diamond cubic Si by SCAN => compression modulus 100 GPa; vs observed: bulk modulus = 102 GPa (diamond structure, single crystal)
CsCl-type NH4Cl (space group P-43m, no. 215) by BLYP => compression modulus 19 GPa; vs observed: NH4Cl (solid, Pm-3m): bulk modulus = 18.5 GPa (single crystal, 290 K, single-crystal elastic constants)
zinc-blende ZnS by PBE0 => compression modulus 76 GPa; vs observed: bulk modulus = 75 GPa (zincblende)
rhombohedral Bi (space group R-3m, no. 166) by r²SCAN0, Reuss's bound, as under hydrostatic pressure => compression modulus 21 GPa; vs observed: bulk modulus = 31.3 GPa (293 K)
cubic Hf3N4 by revPBE => compression modulus 185 GPa; vs observed: bulk modulus = 250 GPa (cubic Th3P4 type, approximate, preliminary, pressure derivative fixed at 4)
CaWO4 (space group I41/a), on the r2SCAN structure by RPA => compression modulus 79 GPa; vs observed: bulk modulus = 74 GPa (scheelite, powder, ADXRD in diamond-anvil cell)
rock-salt BaS by LAK => compression modulus 46 GPa; vs observed: bulk modulus = 55.1 GPa (high-pressure X-ray diffraction)
hexagonal MgB2 by SCAN => compression modulus 156 GPa; vs observed: bulk modulus = 151 GPa (X-ray powder diffraction in diamond anvil cell)
smithsonite (ZnCO3) by r²SCAN => compression modulus 143 GPa; vs observed: bulk modulus = 124 GPa
fcc Rh by BEEF-vdW => compression modulus 236 GPa; vs observed: bulk modulus = 276 GPa (fcc, 298 K, annealed)
kagome CsTi3Bi5 by r²SCAN+D3, Reuss's bound, as under hydrostatic pressure => compression modulus 25 GPa
MgO (space group Fm-3m, no. 225) by HSE06+D3 => compression modulus 181 GPa; vs observed: bulk modulus = 163 GPa (periclase, adiabatic)
alpha-BiB3O6 by B3LYP (remark: it relaxed far from the starting structure) => compression modulus 52 GPa; vs observed: bulk modulus = 38 GPa (high-pressure powder XRD)
CuInTe2 (space group I-42d) by optB86b-vdW => compression modulus 46 GPa; vs observed: bulk modulus = 36 GPa
alpha-Sc by r²SCAN => compression modulus 57 GPa; vs observed: bulk modulus = 56.6 GPa (hexagonal)
Os (space group P63/mmc) by r²SCAN, Reuss's bound at 300 K => compression modulus 419 GPa; vs observed: bulk modulus = 405 GPa (300 K, resonant ultrasound spectroscopy and pulse-echo)
alpha-MoSi2 (space group I4/mmm, no. 139) by BLYP => compression modulus 170 GPa; vs observed: bulk modulus = 210 GPa
Ce7Ni3 (space group P63mc, no. 186) by RPBE => compression modulus 30 GPa; vs observed: bulk modulus = 24.6 GPa (298 K, isothermal)
perovskite KZnF3 (space group Pm-3m, no. 221) by PET-OMat, Reuss's bound at 300 K, on a structure that the potential relaxed and DFT didn't => compression modulus 65 GPa; vs observed: bulk modulus = 79.97 GPa (perovskite, 295 K, adiabatic, ultrasonic pulse)
rock-salt KF by vdW-DF-cx => compression modulus 30 GPa; vs observed: bulk modulus = 30.5 GPa (NaCl structure, 298 K, adiabatic)
cubic Cs2KMnF6 by r²SCAN0 => compression modulus 40 GPa
karrooite (MgTi2O5) (space group Cmcm) by HSE06+D3 => compression modulus 191 GPa; vs observed: bulk modulus = 165 GPa (karrooite, pseudobrookite type, ordered cations, isothermal, K' fixed at 4, high-pressure X-ray diffraction)
strontianite (SrCO3) by r²SCANh, Reuss's bound, as under hydrostatic pressure => compression modulus 63 GPa; vs observed: bulk modulus = 58 GPa (strontianite, isothermal, pressure derivative assumed 4, DAC compression)
cubic NaClO3 by HSE06+D3 => compression modulus 32 GPa; vs observed: bulk modulus = 26 GPa (single crystal, 298 K, from single-crystal elastic constants)
Ti3AlC2 (space group P63/mmc) by PET-MAD, Reuss's bound at 300 K, on a structure that the potential relaxed and DFT didn't => compression modulus 156 GPa; vs observed: bulk modulus = 156 GPa (MAX phase)
GdFeO3-type YTiO3 by PET-OMat, Reuss's bound at 300 K, on a structure that the potential relaxed and DFT didn't => compression modulus 173 GPa; vs observed: bulk modulus = 163 GPa (GdFeO3-type perovskite, isothermal, from high-pressure compression)
kalininite (ZnCr2S4) by r²SCAN => compression modulus 96 GPa; vs observed: bulk modulus = 96 GPa (300 K, synchrotron powder XRD in a diamond anvil cell with helium)
Y3Al5O12 garnet by vdW-DF3-opt2 => compression modulus 179 GPa; vs observed: bulk modulus = 186 GPa (garnet)
hexagonal close-packed Tm by r²SCAN+D4 => compression modulus 46 GPa; vs observed: bulk modulus = 44.5 GPa (hcp, 300 K, adiabatic)
A15 Mo3Si (space group Pm-3n, no. 223) by LDA => compression modulus 280 GPa
post-perovskite CaPtO3 by rev-vdW-DF2 => compression modulus 159 GPa
chalcopyrite CuGaS2 (space group I-42d) by PBEsol, under hydrostatic pressure => compression modulus 88 GPa; vs observed: bulk modulus = 97 GPa (chalcopyrite)